First-principles data

ordered Sr0.75Ca0.25O (Pm-3m) ([001] axis strained uniaxially by +0.5%) was studied in mBEEF, where its mean atomic volume equals 16.8 A^3/atom.
Within rev-vdW-DF2, SbZr3 (Pm-3m) is found to have a mean atomic volume of 21.7 A^3/atom.
ZrTiB4 (P6/mmm) was studied in DFT (PBEsol), where its mean atomic volume equals 9.2 A^3/atom.
Within HSE06 hybrid DFT, Mo2O8PbSn (P2_1) is found to have a mean atomic volume of 17.8 A^3/atom.
LiInTe2 (R-3m) was studied in r2SCAN-L, where its mean atomic volume equals 27.3 A^3/atom.
Bi2La5LuO6 (Cm) was studied in MACE-MPA-0 (machine-learned potential), where its mean atomic volume equals 22.3 A^3/atom.
FeIr7 (Fm-3m) was studied in mBEEF (remark: not the ground state), where its mean atomic volume equals 13.5 A^3/atom.
Experimentally, HgIn2Se4 (I-4) has a volume of 28.00 Å³/atom (diffraction). HgIn2Se4 (P-42m) was studied in PET-OMat-S (machine-learned potential), where its mean atomic volume equals 30.6 A^3/atom.